First-principles data

1. Zr2CuAs [P21/m]: r2SCAN G-modulus 82 GPa, Young's modulus of elasticity 205 GPa
2. CrTi7F24 [P-1]: r2SCAN+U G-modulus 25 GPa, Young's modulus of elasticity 54 GPa
3. CaGe2O5 [Pbam]: r2SCAN G-modulus 92 GPa, Young's modulus of elasticity 234 GPa
4. Mo3Al2C [P4132, cubic]: r2SCAN G-modulus 91 GPa, Young's modulus of elasticity 241 GPa
5. TiVRe2 [Fm-3m, cubic]: r2SCAN G-modulus 120 GPa, Young's modulus of elasticity 315 GPa
6. HfSiO4 [I41/amd, tetragonal]: r2SCAN+rVV10 G-modulus 116 GPa, Young's modulus of elasticity 299 GPa; vs measured: Young's modulus = 297 GPa (powder, nanoindentation)
7. ThFeCo4Si3 [P4/mmm, tetragonal]: r2SCAN G-modulus 114 GPa, Young's modulus of elasticity 283 GPa
8. MnCuAs [Pnma]: r2SCAN G-modulus 36 GPa, Young's modulus of elasticity 97 GPa
9. CaMnFeGe2 [I-4m2]: r2SCAN G-modulus 46 GPa, Young's modulus of elasticity 116 GPa
10. LuFe10Si2 [Immm, orthorhombic]: r2SCAN G-modulus 86 GPa, Young's modulus of elasticity 214 GPa
11. Ga2SbP [I-42d, tetragonal]: r2SCAN G-modulus 45 GPa, Young's modulus of elasticity 110 GPa
12. SrV2O6 [Pnma, orthorhombic]: r2SCAN+U G-modulus 46 GPa, Young's modulus of elasticity 116 GPa
13. Sr2(CN2)Cl2 [C2/m]: r2SCAN+rVV10 G-modulus 19 GPa, Young's modulus of elasticity 51 GPa
14. Sc2AsS [R-3m, rhombohedral]: LDA G-modulus 69 GPa, Young's modulus of elasticity 170 GPa
15. LiFeTiO4 [Imma, orthorhombic]: r2SCAN+U G-modulus 74 GPa, Young's modulus of elasticity 187 GPa
16. FeGaAl [I4mm]: r2SCAN G-modulus 98 GPa, Young's modulus of elasticity 231 GPa
17. columbite MgNb2O6: r2SCAN G-modulus 76 GPa, Young's modulus of elasticity 195 GPa
18. In4SbAs3 [P-43m, cubic]: PBEsol G-modulus 24 GPa, Young's modulus of elasticity 63 GPa
19. Ag7Al3 [Pmmn, orthorhombic]: r2SCAN G-modulus 34 GPa, Young's modulus of elasticity 92 GPa
20. Li3Mn(IO3)6 [P-1, triclinic]: r2SCAN G-modulus 18 GPa, Young's modulus of elasticity 45 GPa
21. TaFe7Co24 [Pm-3m, cubic]: r2SCAN G-modulus 70 GPa, Young's modulus of elasticity 187 GPa
22. CaLa5Sn3 [Pnma]: r2SCAN G-modulus 16 GPa, Young's modulus of elasticity 43 GPa
23. Li3Ga2 [R-3m]: r2SCAN G-modulus 39 GPa, Young's modulus of elasticity 90 GPa
24. FeCoNi3 [P4/mmm, tetragonal]: r2SCAN G-modulus 102 GPa, Young's modulus of elasticity 263 GPa